DD-RSH-CAM predicts that LiO (P42/mnm) (+1.6% uniaxial strain along [100], other dimensions held) has a computed band gap of 8.99 eV. In experiments on unstrained LiO (P63/mmc), the optical gap is 3.0 eV (powder, 295 K, UV/Vis diffuse reflectance).

HSE06 predicts that intermetallic NiAu4Cu (P4/mmm) has a computed band gap of 0.00 eV.

r2SCAN+D3(BJ)-ATM+SOC gives barium palladium oxide (BaPdO3) (P63mc) ([11-20] axis strained uniaxially by -1.2%) a computed band gap of 1.89 eV.

evGW0@r2SCAN gives MgSO4 (Cmcm) a computed band gap of 9.65 eV.

LDA predicts that GeSi5C2 (Amm2) (at 4.5 GPa) has a computed band gap of 0.00 eV.

PBEsol gives Ga3P2As (P3m1) ((0001) biaxial strain, ε = -1.5%) a computed band gap of 1.11 eV.

r2SCANh predicts that Al3NP2 (P63mc) has a computed band gap of 1.09 eV.

HSE06 gives intermetallic SrZrAu2 (P4/mmm) (lattice fixed to that of SrZrPd2) a computed band gap of 0.00 eV.

HISS gives GaInB2Sb4 (Amm2) a computed band gap of 0.34 eV.

evGW0@r2SCAN gives cadmium lead sulfide (CdPb2S3) (Immm) a computed band gap of 1.28 eV.

r2SCANh predicts that NaGeN (P63mc) has a computed band gap of 2.75 eV.

DD-RSH-CAM predicts that scandium gallium aluminum nitride (ScGaAl2N4) (Pmm2) (+2% equibiaxial strain in (001), other strain components zero) has a computed band gap of 4.48 eV.

PBEsol predicts that TiSi3C4 (R3m) has a computed band gap of 1.13 eV.

PBEsol gives tin(II) sulfide (SnS) (Pnma) a computed band gap of 0.56 eV. In experiments on SnS (Pnma), the band gap is 1.11 eV (orthorhombic, single crystal, 77 K, indirect, optical absorption).

PBEsol+DMFT gives intermetallic YCo4Sn (Cmmm) a computed band gap of 0.00 eV.

HSE06 gives yttrium ruthenium iridium silicide (YRuIrSi2) (I-4m2) a computed band gap of 0.00 eV.

PBEsol+DMFT predicts that Pd2Cl5F3 (Cm) has a computed band gap of 0.73 eV.

LDA predicts that AlRuAs (P4/nmm) (on the lattice of MgRuAs) has a computed band gap of 0.00 eV.

HSE06 predicts that WMgSrBaO6 (F-43m) has a computed band gap of 4.36 eV.

OFR2 predicts that intermetallic MgTiPdIn (F-43m) has a computed band gap of 0.00 eV.

r²SCAN gives intermetallic LaAgZnGa2 (I-4m2) a computed band gap of 0.00 eV.

GW (G₀W₀@r2SCAN) gives silver indium ditelluride (AgInTe2) (I-42m) a computed band gap of 1.86 eV. In the lab, AgInTe2 (chalcopyrite, I-42d) shows a band gap of 0.96 eV.

HSE06 gives NbTiGeC (P-6m2) a computed band gap of 0.00 eV.

HSE06 gives CsHO (Cmc21) a computed band gap of 5.25 eV.

r2SCAN+SOC gives wolframite InTaO4 (P2/c) (-0.5% uniaxial strain along [010]) a computed band gap of 4.25 eV.

PBEsol predicts that intermetallic TiOsIrAl (F-43m) (remark: doubtful: the gap is so narrow that the bands may be crossed or inverted) has a computed band gap of 0.02 eV.

rev-vdW-DF2 gives intermetallic Mn2CoZn (P4mm) ((100) biaxial strain, ε = +1.5%) a computed band gap of 0.00 eV.

rev-vdW-DF2 predicts that 2H-tantalum(IV) sulfide (P63/mmc) ((0001) biaxial strain, ε = -3%) has a computed band gap of 0.00 eV.

optPBE-vdW gives SrGa2P2 (P63/mmc) a computed band gap of 0.30 eV.

DD-PBE0 predicts that Na2CO3 (P63/mcm) has a computed band gap of 9.00 eV.

r²SCAN gives AgCdSbO4 (I-4) a computed band gap of 0.38 eV.

DD-r2SCANH predicts that barium titanium nitride (BaTiN2) (I-42d) (under 20 GPa) has a computed band gap of 3.01 eV.